[BEEF-vdW] monoclinic Ca₂MgAsClI₂ (space group Pm): computed smallest direct gap = 1.228 eV
[PBE0] orthorhombic ordered YSc₀.₅In₀.₅N₂ (space group Cmmm), (001) in-plane biaxial strain of +2.4%: computed smallest direct gap = 2.440 eV
[r2SCAN+rVV10] trigonal Mg₂Zn₄Se₃Te₃ (space group P3m1): computed smallest direct gap = 1.119 eV
[DFT (PBEsol)] rhombohedral Pb₃Sn₂SeTe₄ (space group R3m): computed smallest direct gap = 0.219 eV
[ωB97X] tetragonal Sc₂GaN₃ (space group I4/mmm): computed smallest direct gap = 6.410 eV
[PBEsol+D3(BJ)-ATM] tetragonal Cu₂ZnBr₄ (space group P4̄2m), at p = 3 GPa: computed smallest direct gap = 1.277 eV
[DFT (PBEsol)] monoclinic ordered K₀.₅Na₀.₅NbO₃ (space group Pm), (001) in-plane biaxial strain of -0.75%: computed smallest direct gap = 2.598 eV
[HSE06 hybrid DFT] tetragonal silver lanthanum double molybdate (space group I4̄), at p = 10 GPa: computed smallest direct gap = 3.564 eV
[HSE06 hybrid DFT] trigonal ScCuS₂ (space group P3m1): computed smallest direct gap = 2.756 eV; vs measured: smallest direct gap 2.3 eV (optical absorption)
[M06-SX] rhombohedral tellurium(VI) oxide (space group R3̄c): computed smallest direct gap = 3.424 eV
[r2SCANh+SOC] orthorhombic Hg₂ZnSeTe₂ (space group Imm2), at p = 3 GPa: computed smallest direct gap = 0.377 eV
[HSE06 hybrid DFT] orthorhombic BeHg₃S₂Se₂ (space group Fmm2), (001) in-plane biaxial strain of -1%: computed smallest direct gap = 1.023 eV, strain energy Es = 1.014 meV per atom, mean in-plane normal stress in the tension-positive convention = -0.685 GPa
[RS-DDH] chalcopyrite cadmium silicon diphosphide, uniaxial strain ∥ [110]: +3.6%: computed smallest direct gap = 1.676 eV; vs measured: unstrained CdSiP2 (chalcopyrite, I-42d): smallest direct gap 2.75 eV (300 K, A, B, C transitions unresolved, electroreflectance)
[r2SCANh] trigonal Ba₃S₂Te (space group P3̄m1): computed smallest direct gap = 2.636 eV
[GW (G₀W₀@LDA)] Cs2AsF5 (space group I4mm): computed smallest direct gap = 7.639 eV
[evGW0@r2SCAN] 4H-stannic sulfide, +3.6% shear deformation between [0001] and [11̄00]: computed smallest direct gap = 2.894 eV; vs measured: unstrained SnS2 (P-3m1): smallest direct gap 2.88 eV (optical measurement)
[N12-SX] Au3SiF7 (space group Cm): computed smallest direct gap = 1.652 eV
[HSE06 hybrid DFT] trigonal SbNO (space group P3₂): computed smallest direct gap = 2.509 eV
[revTPSS] Mg2Hg2SSeTe2 (space group Cmm2), on the lattice of Cd2Hg2SSeTe2: computed smallest direct gap = 0.518 eV
[rVV10] hexagonal MgGeSe₂ (space group P6₃mc): computed smallest direct gap = 1.754 eV
[DD-PBE0] orthorhombic BeZn₂S₃ (space group Imm2): computed smallest direct gap = 4.360 eV
[TPSS] orthorhombic LaYMo₂N₆ (space group Amm2): computed smallest direct gap = 1.213 eV
[HSE06 hybrid DFT] rhombohedral ordered Cd₀.₆Mg₀.₄Se₀.₂Te₀.₈ (space group R3m): computed smallest direct gap = 1.617 eV
[MN15-L] orthorhombic ordered FrK₃Te₁.₅Se₀.₅ (space group Fmm2), in the Fr₂Rb₆Te₃Se lattice: computed smallest direct gap = 1.171 eV
[HSE06 hybrid DFT] orthorhombic ordered Ga₀.₇₅Al₀.₂₅Sb (space group Pmm2): computed smallest direct gap = 1.028 eV
[BEEF-vdW] rhombohedral HfZrSnSe₆ (space group R3): computed smallest direct gap = 0.557 eV
[GW (G₀W₀@r2SCAN)] trigonal ZrSn₂S₃Se₃ (space group P3m1), uniaxial strain ∥ [112̄0]: +1.5%, transverse dimensions constant: computed smallest direct gap = 2.082 eV
[HSE06 hybrid DFT] orthorhombic Mg₂PbSnS₄ (space group Pmm2), in the Mg₂PbSnSe₄ lattice: computed smallest direct gap = 1.969 eV
[r2SCAN+D4] NaIO3 (space group R3m): computed smallest direct gap = 2.607 eV
[PBEsol+SOC] tetragonal SrBrI (space group P4/nmm): computed smallest direct gap = 3.292 eV; vs measured: SrBrI (Pnma): optical gap 5.7 eV (78 K)
[GW (G₀W₀@r2SCAN)] orthorhombic Ba₂ZnO₃ (space group Immm): computed smallest direct gap = 3.550 eV
[HSE06+D3(BJ)] monoclinic Sn₂PtS₄Se₂ (space group C2/m): computed smallest direct gap = 1.916 eV